Crystal; Space group; System; experiment; Functional; Remark; Result
ZrSSe; P-3m1; -; -; rVV10; -; lowest ω_opt(Γ) (< 0 if imaginary) 26.70 cm^-1
VMn3Ge2C2; P3m1; -; -; DFT-PBEsol; -; total magnetic moment per atom 0.66 Bohr magnetons per atom
Ta3Pd2; I4/mmm, tetragonal; biaxially strained by +2% in the (001) plane; -; DFT (r2SCAN); doubtful; E_strain 11.65 meV/atom
Ca2La2O2S3; C2/m, monoclinic; -; -; MACE-MPA-0 (machine-learned potential); without LO-TO splitting; highest-frequency Γ mode without LO–TO splitting 493 cm^-1
MgSnSeO6; P312; -; -; PBEsol+D3; doubtful; harmonic mean of the directional hole effective masses 3.436 m_e
ZrTaAlC; P63mc, hexagonal; using the TiTaAlC cell parameters; -; hybrid DFT (HSE06); -; electronic DOS in a window of about ±0.2 eV centered on the Fermi energy 0.242 states/eV per atom
CoRhPt4Al6; I4/mmm, tetragonal; -; -; DFT (r2SCAN); without LO-TO splitting; highest-frequency Γ mode without LO–TO splitting 360 cm^-1
RuCu2Al; F-43m; -; -; hybrid DFT (HSE06); -; average volume per atom 12.6 A^3/atom
Ga2AlSbAs2; C222, orthorhombic; -; -; PET-MAD-S 1.6 (machine-learned potential); -; "shear modulus (VRH average) 23.81 GPa; modulus of elasticity (Hill average) 63.64 GPa; highest phonon frequency at q = 0 for the cell used in the calculation 270.3 cm^-1; VRH Poisson's ratio 0.337; longitudinal wave velocity of the polycrystalline aggregate 4.023 km/s; polycrystalline shear wave velocity 1.996 km/s"
ZrPtGa; P63/mmc; -; -; MACE-MPA-0 (machine-learned potential); -; "C44 46.87 GPa; VRH Poisson's ratio 0.333; longitudinal wave velocity of the polycrystalline aggregate 4.339 km/s; polycrystalline shear wave velocity 2.171 km/s; Debye temperature (elastic) 279.3 K"
L12 Pt3In; Pm-3m, cubic; -; volume = 15.86 Å³/atom (diffraction); r2SCAN+SOC; -; average volume per atom 16.2 A^3/atom
Ga4BP5; I-4, tetragonal; -; -; DFT (r2SCAN); -; average volume per atom 18.2 A^3/atom
ordered Cd0.75Zn0.25Te; P-4m2, tetragonal; -; -; DFT-PBEsol; without LO-TO splitting; highest-frequency Γ mode without LO–TO splitting 178 cm^-1
In3P2As; Pmn21, orthorhombic; -; -; DFT (LDA); without LO-TO splitting; highest-frequency Γ mode without LO–TO splitting 338 cm^-1
Zn2Sn2AsBiSb2; C2, monoclinic; -; -; PET-MAD-S 1.6 (machine-learned potential); -; average volume per atom 30.5 A^3/atom
BaMgGa2Al; I-4m2; -; -; optPBE-vdW; -; average volume per atom 24.4 A^3/atom